How well do first-principles methods describe Na2La2Ti3O10 (I4/mmm)?

### Lattice constant a
| source | value | notes |
|---|---|---|
| r2SCAN meta-GGA | 3.843 Å | calculated |
| GGA-PBEsol | 3.829 Å | calculated |
| expt. | 3.836 Å | powder XRD |
| expt. | 3.835 Å | diffraction |

### Lattice constant c
| source | value | notes |
|---|---|---|
| r2SCAN meta-GGA | 28.59 Å | calculated |
| GGA-PBEsol | 28.48 Å | calculated |
| expt. | 28.574 Å | diffraction |
| expt. | 28.538 Å | powder XRD |

### Highest zone-center phonon (calculated without LO-TO splitting)
| source | value | notes |
|---|---|---|
| r2SCAN meta-GGA | 914 cm⁻¹ | calculated |
| expt. | 902 cm⁻¹ | powder, Raman spectroscopy |